First-principles data

[r2SCAN meta-GGA] PaSbO4 [C2/c]: magnetization M = 0.0 Bohr magnetons per atom
[HSE06+D3] Nb2WO6(SeO3)2 [C2, no. 5]: ΔH_f = -1.8 eV/atom
[r2SCAN+rVV10] Ca2RuH6 [Fm-3m, no. 225], (111) surface plane: γ_surf = 0.7 J m-2
[HSE06 hybrid DFT] RbLuS2 [R-3m, no. 166]: theoretical band-gap energy = 3.2 eV; vs expt.: RbLuS2 (R-3m): optical gap = 4.0 eV (at room temperature, from photoluminescence excitation spectra, on an Eu-doped single crystal)
[band alignment (HSE06, as a correction to r2SCAN+rVV10)] Hf2Br6Cl [C2/m, no. 12], (001) surface plane, against: TiO2: conduction-band discontinuity ΔE_c with respect to rutile TiO2 (HSE06) = 0.97 eV, HSE06 hole injection barrier from rutile TiO2 = -3.24 eV, limiting carrier injection barrier from rutile TiO2 (HSE06) = -3.24 eV
[r2SCAN meta-GGA] MgAl6Si3C6O4 [C2, no. 5]: ρ = 3.07 g/cm3, cohesive energy = 5.90 eV/atom
[r2SCAN meta-GGA] Ba2EuO3 [P-3m1, no. 164]: V/N = 19 Å^3/atom
[r2SCAN] 10^19.7 cm⁻³ Nb-doped MoSe2 from growth at 1100 °C and anion share 0.7 (remark: an upper limit): common logarithm of the compensating charge per cubic centimetre = 12
[r2SCAN+rVV10] ZnTiF6 [R-3, no. 148]: ρ = 3.88 g/cm3, E_hull (compound itself excluded from the hull) = -50 meV/atom, cohesive energy = 4.80 eV/atom
[HSE06 level and multiphonon plus radiative capture, with detailed balance] Ca in Al15Ga21N36: DLTS T_max = 444 K
[r2SCAN+rVV10] Tl2BiCu3Se4 [P-1]: theoretical band-gap energy = 0.2 eV
[r2SCAN meta-GGA] WMnB [Pnma], (201) surface: γ_surf = 3.3 J m-2